Simulation summary

r²SCAN+rVV10 run on B2O2S (space group P1) finished: volume = 15.6 Å3/atom
DFT (r2SCAN) run on Ta2RhZn (space group P4/mmm) finished: volume = 15.8 Å3/atom
r²SCAN+U+rVV10 run on CrNbO5 (space group P-1) finished: volume = 12.7 Å3/atom
DFT (r2SCAN) run on Li2Ti3VN6 (space group C2/m) finished: volume = 9.0 Å3/atom
r²SCAN+U run on MnPtO3 (space group R3c) finished: volume = 11.1 Å3/atom
DFT (r2SCAN) run on Yb2MoN4 (space group I4/mmm) finished: volume = 12.8 Å3/atom
r²SCAN+rVV10 run on Cu4AlP2 (space group Pmm2) finished: volume = 13.2 Å3/atom
r²SCAN+rVV10 run on Zr2WSe7 (space group Pm) finished: volume = 23.9 Å3/atom
DFT (r2SCAN) run on Tc3Mn3Sn2 (space group Amm2) finished: volume = 16.0 Å3/atom
DFT (r2SCAN) run on Mn2Al3 (space group P4132) finished: volume = 14.0 Å3/atom
r²SCAN+rVV10 run on ZrSiSe4 (space group P21/c) finished: volume = 26.1 Å3/atom
r²SCAN+rVV10 run on Ca3RhBi3 (space group Pmn21) finished: volume = 28.4 Å3/atom
DFT (r2SCAN) run on CrNi2Ga2 (space group C2/m) finished: volume = 13.4 Å3/atom
r²SCAN+U run on spinel Ni2GeO4 finished: volume = 10.0 Å3/atom
DFT (r2SCAN) run on ZrWB3 (space group Cmcm) finished: volume = 11.5 Å3/atom
DFT (r2SCAN) run on Mo4RhB4 (space group C2/m) finished: volume = 10.7 Å3/atom
r²SCAN+rVV10 run on NbAl2C3 (space group R3m) finished: volume = 11.9 Å3/atom
DFT (r2SCAN) run on WFe3 (space group P63/mmc), no spin finished: volume = 11.3 Å3/atom
r²SCANh run on Li2PtS3 (space group C2/m) finished: volume = 16.4 Å3/atom
r²SCAN+rVV10 run on BeAl2Ge2As4 (space group P21/c) finished: volume = 21.4 Å3/atom
DFT (r2SCAN) run on Na2HgSn (space group Cmcm) finished: volume = 28.4 Å3/atom
r²SCAN+rVV10 run on Ag4WTe4 (space group P-1) finished: volume = 24.2 Å3/atom
DFT (r2SCAN) run on MnGeO4 (space group Pmn21) finished: volume = 9.3 Å3/atom
hybrid DFT (HSE06) run on InGaV2O6 (space group C2/m) finished: volume = 11.3 Å3/atom
DFT (r2SCAN) run on Mo2SiO5 (space group P21/c) finished: volume = 10.4 Å3/atom
r²SCAN+rVV10 run on Y2ZnNiSe5 (space group Cm) finished: volume = 25.1 Å3/atom
r²SCAN+rVV10 run on orthorhombic CoSe2 (space group Pnnm) finished: volume = 17.2 Å3/atom [expt.: CoSe2 (Pa-3): volume 16.76 Å³/atom (diffraction)]
DFT (r2SCAN) run on Ga2SiO3 (space group P1) finished: volume = 14.6 Å3/atom
DFT (r2SCAN) run on MoS2-type ReN2 finished: volume = 11.6 Å3/atom
r²SCAN+rVV10 run on SnTeO4 (space group C2) finished: volume = 13.2 Å3/atom
r²SCAN+rVV10 run on SiNH (space group P21/c), no spin finished: volume = 11.6 Å3/atom
r²SCAN+U run on hollandite RbCr4O8 finished: volume = 11.0 Å3/atom [expt.: RbCr4O8 (C2/m): volume 11.02 Å³/atom (diffraction)]